DFT results

Task: estimate the SevenNet-l3i5 (machine-learned potential) result for the neutral point defect V_P in trigonal MoP (space group #156) (36-atom simulation cell, P-rich chemical potentials).
Answer: formation energy 2.30 eV

Task: estimate the GGA-PBE result for coloradoite (HgTe).
Answer: average volume per atom 36.9 Å³/atom
When HgTe (F-43m) is measured, the volume is 33.85 Å³/atom (diffraction).

Task: estimate the GGA-PBEsol result for the (010) facet of monoclinic Ga3As2Sb (space group #9) (t_film = 7.1 Å).
Answer: E_vac − E_CBM 3.97 eV

Task: estimate the GGA-PBE result for the (10-10) facet of rhombohedral TaNb2N3 (space group #155) (t_film = 8.9 Å).
Answer: work function 4.17 eV

Q: What does GGA-PBE give for HfNbC2 (space group Pmmn)?
A: The density of electronic states g(E) within roughly 0.4 eV on either side of the Fermi level is 0.286 states/eV per atom.

Task: estimate the GGA-PBEsol result for the (010) facet of monoclinic BaSnO2 (space group #14) (t_film = 16.4 Å).
Answer: E_vac − E_CBM 1.73 eV

Task: estimate the GGA-PBEsol result for rhombohedral BiFeO3 (space group #161).
Answer: largest local spin magnetic moment μ_spin 3.610 μ_B
As measured, it has an ordered moment of 3.9 μB (for Fe, give or take 0.2, including the spin that spreads onto neighbouring oxygen, at 5 K, by inelastic neutron scattering, on a single crystal).

Task: estimate the GGA-PBE result for orthorhombic CrTiZrN3 (space group #44).
Answer: density of electronic states g(E) within roughly 0.4 eV on either side of the Fermi level 0.383 states/eV per atom, spin polarisation of the electronic states near the Fermi level -9.98 % and largest local spin magnetic moment μ_spin 2.411 μ_B

Q: What does r2SCAN+rVV10 give for the point defect Bi_Se in tetragonal Pb3S2Se (space group #139) (sublattice concentration 1/5)?
A: The calculated largest spacing between adjacent energy levels near the Fermi level is 0.287 eV and the calculated HOMO-LUMO gap is 0.000 eV.

Task: estimate the GGA-PBE result for the neutral point defect Cl_i in orthorhombic Cs3RbCl4 (space group #65) (32-site supercell, all Δμ = 0 relative to the elemental phases).
Answer: formation energy 0.96 eV

Q: What does DFT-LDA give for a (10-10) slab of Pd (approximately 9 Å thick, with Co on the outermost Pd sites)?
A: The net spin moment is 1.09 μ_B/atom.

Q: What does PET-MAD-S 1.6 (machine-learned potential) give for cubic Th3Sc (space group #221)?
A: The average volume per atom is 28.6 Å³/atom.